First-principles data

| compound | symmetry | system | expt. | method | remark | result |
|---|---|---|---|---|---|---|
| ZrTa3Ga2 | Fmm2 | - | - | PET-OMat-S (machine-learned potential) | without LO-TO splitting | highest phonon wavenumber at q = 0 (without LO–TO splitting) 279 cm-1 |
| scheelite calcium tungstate | - | - | volume = 13.03 Å³/atom (diffraction) | HISS | - | mean atomic volume 12.9 Å³/atom |
| ordered In0.4Ga0.4Al0.2Sb | No. 119 | - | - | LDA | doubtful: it includes the strain energy of another functional's geometry | E_f -0.12 eV/atom |
| AgTiZr | No. 107 | -1% uniaxial strain along [100] | - | PBEsol | - | minimum optical phonon frequency ω_min at the Γ point (imaginary modes negative) 124.3 cm-1 |
| NbTa2K3O9 | No. 164 | - | - | MACE-MPA-0 (machine-learned potential) | - | incompressibility 170 GPa |
| Ba2HFI2 | No. 115 | +1.6% uniaxial strain along [110] | - | r²SCAN | without LO-TO splitting | highest phonon wavenumber at q = 0 (without LO–TO splitting) 772 cm-1 |
| GaRbH4 | No. 216 | +1% biaxial strain in the (111) plane, other dimensions held | - | PBE0 | - | calculated direct band gap 6.844 eV |
| La2PdCu | P4/mmm | - | - | MACE-MPA-0 (machine-learned potential) | - | Hill-averaged shear modulus G_H 15.62 GPa; Young's modulus E in the Hill approximation 42.66 GPa; elastic constant C11 78.03 GPa; elastic constant C12 43.57 GPa; elastic constant C13 39.26 GPa; elastic constant C33 74.90 GPa |
| PbPtMg2Sr | No. 107 | - | - | PBEsol | - | calculated band gap E_g 0.00 eV |
| Zn2Cd2Mg2Se3S3 | No. 1 | - | - | r²SCAN | - | mass density 4.234 g/cm3; mean distance to the closest neighbouring atom 2.420 Å; a 7.057 Å; b-axis lattice constant 7.059 Å; c-axis lattice parameter 7.096 Å; average distance from Se to its 4 nearest neighbors 2.543 Å |
| RbPN2 | No. 227 | - | - | HSE06 | - | mean atomic volume 13.1 Å³/atom |
| GaTa8 | No. 139 | - | - | r2SCAN+SOC | - | mean atomic volume 17.7 Å³/atom |
| hafnium diselenide | No. 29 | - | - | PBEsol0 | - | mean atomic volume 22.2 Å³/atom |
| Li2SiSe3 | No. 9 | - | - | PET-OMat-S (machine-learned potential) | - | incompressibility 28 GPa |
| TiHf2N | No. 194 | - | - | PBEsol | - | elastic constant C33 302.7 GPa; elastic constant C44 70.38 GPa; Poisson's ratio ν_H in the Hill approximation 0.268; longitudinal wave speed c_L in a polycrystal 4.955 km/s; polycrystalline transverse sound velocity 2.788 km/s; elastic Debye temperature θ_D 367.9 K |
| LiBrF2 | R-3m | - | - | DD-RSH-CAM | - | calculated direct band gap 4.780 eV |
| Al2TeSSe | No. 9 | - | - | r²SCAN | doubtful: two programs disagree under PBEsol | mean distance to the closest neighbouring atom 2.374 Å; b-axis lattice constant 9.777 Å |
| PbNiHf | No. 216 | - | - | rSCAN | - | mean atomic volume 19.4 Å³/atom |
| TaCsOBrF3 | No. 1 | - | - | SevenNet-l3i5+D3(BJ) (machine-learned potential) | - | E_f -2.82 eV/atom |
| AgLa3O6 | No. 10 | - | - | PBEsol | - | direction-averaged hole mass m_h (harmonic mean) 2.163 mₑ; Hill-averaged shear modulus G_H 45.69 GPa; Young's modulus E in the Hill approximation 121.8 GPa; Poisson's ratio ν_H in the Hill approximation 0.332; longitudinal wave speed c_L in a polycrystal 5.161 km/s |
| IrLa2Te | No. 166 | - | - | HSE06 | - | D(E) averaged from about 0.2 eV below to about 0.2 eV above E_F 0.566 states/eV per atom; ⟨v_F⟩ 4.898 10⁵ m/s |
| Mo2VN3 | No. 155 | - | - | PET-MAD-S 1.6 (machine-learned potential) | - | Hill-averaged shear modulus G_H 147.8 GPa; Young's modulus E in the Hill approximation 374.1 GPa; elastic constant C11 461.9 GPa; elastic constant C12 185.7 GPa; elastic constant C13 133.4 GPa; elastic constant C33 573.3 GPa |
| LiGeNO | No. 59 | - | - | r²SCAN | - | a 2.874 Å; b-axis lattice constant 4.020 Å; c-axis lattice parameter 5.996 Å; mass density 5.255 g/cm3; mean distance to the closest neighbouring atom 1.975 Å |
| MoTa2Si | No. 40 | - | - | PBEsol | - | incompressibility 232 GPa |
| HfTi2SiC4 | P3m1 | - | - | r²SCAN | doubtful | static relative permittivity 22.5 |
| AgPt2B | No. 164 | - | - | PBEsol | - | elastic Debye temperature θ_D 214.5 K |
| BiHg2Ba4AsSb2 | No. 6 | - | - | HSE03 | - | calculated band gap E_g 0.30 eV |
| ZnLiBO3 | No. 2 | - | - | r²SCAN | - | mass density 3.676 g/cm3; mean distance to the closest neighbouring atom 1.548 Å; a 5.013 Å; b-axis lattice constant 5.056 Å; c-axis lattice parameter 6.062 Å; mean bond length between the Zn site and its 5 nearest neighbours 2.136 Å |
| PdZr2Ge | No. 123 | - | - | LDA | - | D(E) averaged from about 0.2 eV below to about 0.2 eV above E_F 0.847 states/eV per atom; ⟨v_F⟩ 3.504 10⁵ m/s |
| Ca2SrSe3 | No. 164 | - | - | GAM | - | static relative permittivity 13.8 |
| ordered W0.25Mo0.75S2 | No. 187 | - | - | HISS | - | calculated band gap E_g 1.42 eV |
| Au3TaSeTe3 | R3m | - | - | r2SCAN+D3(BJ) | - | electron effective mass 0.54 mₑ |